Computed values

Formula & Space group & System & Method & Remark & Result & experimental value \\
\hline
NbTaCSi & R3m & - & DFT (r2SCAN) & - & theoretical bandgap 0.00 eV & - \\
MoN & P6₃/mmc & -0.8% uniaxial strain along [0001] & DFT (PBEsol) & - & electronic density of states near the Fermi level (within about 0.2 eV) 0.377 states/eV per atom; E_strained − E_unstrained 1.561 meV atom⁻¹; uniaxial tensile stress (negative in compression) -5.929 GPa & - \\
LiMg & P4/mmm & on the lattice of LiBi & PW91 & doubtful & mean Fermi speed 9.309 10⁵ m/s & - \\
low quartz (SiO₂) & - & - & GW (G0W0 from PBEsol) & - & theoretical bandgap 8.83 eV & band gap 9.3 eV (quartz, single crystal, 298 K, indirect) \\
Zr₄Cr₃N₇ & C2/m & - & MACE-MPA-0 (machine-learned potential) & - & formation energy per atom -1.13 eV atom⁻¹ & - \\
Sr₂TiO₄ & I4/mmm & on the lattice of Sr2HfO4 & DFT (r2SCAN) & - & theoretical direct gap E_g,dir 2.439 eV & - \\
AlB2-type TaB₂ & P6/mmm & on the lattice of MoB2 & revTPSS & - & electronic density of states near the Fermi level (within about 0.2 eV) 0.316 states/eV per atom; mean Fermi speed 9.205 10⁵ m/s & - \\
cubic perovskite SrZrO₃ & - & - & rSCAN & - & V/N 14.2 A^3/atom & SrZrO3 (Pnma): volume 13.79 Å³/atom (diffraction) \\
Bi2Fe2Al2O9 & Pbam & - & PBE+U & - & lattice constant a 7.969 angstrom; b 8.462 angstrom; unit-cell edge length c 5.971 angstrom & - \\
ZrPtS₂Se₂ & - & two-dimensional crystal, +3% uniaxial strain in its plane, at right angles to a shortest lattice vector & HSE06@PBE & doubtful & electron affinity 4.65 eV & - \\
Cu₂PbO₂ & C2/c & +3.38% shear strain between [001] and [010] & mBJ & doubtful & reciprocal of the direction-averaged inverse hole effective mass 2.358 m_0 & - \\
MoSn₂Se₆ & R3̄ & on the lattice of MoSn2S6 & rev-vdW-DF2 & - & average nearest-neighbor distance ⟨d_NN⟩ 2.556 angstrom; ⟨d⟩ from the Se site to its 3 NNs 2.641 angstrom & - \\
Ni4GeSn & P-6m2 & - & DFT (r2SCAN) & - & formation energy per atom -0.14 eV atom⁻¹ & - \\
CuAlCl₄ & Cmmm & - & DFT (PBEsol) & - & theoretical direct gap E_g,dir 1.283 eV & CuAlCl4 (P-42c): optical gap 4.3 eV (powder, diffuse reflectance edge) \\
MgTe & Fm-3m & +1% uniaxial strain along [111] & GW (G0W0 from PBEsol) & - & theoretical direct gap E_g,dir 3.127 eV & unstrained MgTe (F-43m): band gap 3.5 eV (quoted in the Experimental column of Table 1) \\
RuFeP₆O₁₈ & P1̄ & - & PBE+U & - & V/N 14.9 A^3/atom & - \\
SrCd₂Si₂ & P3̄m1 & on the lattice of SrAl2Si2 & PW91 & - & electronic density of states near the Fermi level (within about 0.2 eV) 0.606 states/eV per atom & - \\
rock-salt LaSe & Fm3̄m & at 3 GPa & DFT (PBE) & without LO-TO splitting & highest phonon wavenumber at q = 0 (without LO–TO splitting) 190 cm⁻¹ & - \\
Mo₃ReS₆Se₂ & P3m1 & - & PBE+D3(BJ) & - & V/N 17.7 A^3/atom & - \\
TiMo₂SnS₈ & C2/m & +0.75% uniaxial strain along [100] & DFT (PBE) & - & theoretical bandgap 0.00 eV & - \\
Cr5Se8 & P-3m1 & at 2 GPa & DFT (PBE) & - & total magnetic moment per atom 1.01 Bohr magnetons per atom & - \\
Re₂WTiTe₈ & Pm & at 0.5 GPa & PBE+D3(BJ) & - & electronic density of states near the Fermi level (within about 0.4 eV) 0.447 states/eV per atom & - \\
MnSe & P6₃/mmc & - & revPBE & not the ground state & theoretical bandgap 0.00 eV & MnSe (NaCl type, Fm-3m): band gap 2.5 eV \\
LiBa2ReO6 & Fm-3m & on the lattice of LiSr2ReO6 & HSE06@PBE & - & theoretical bandgap 3.60 eV & - \\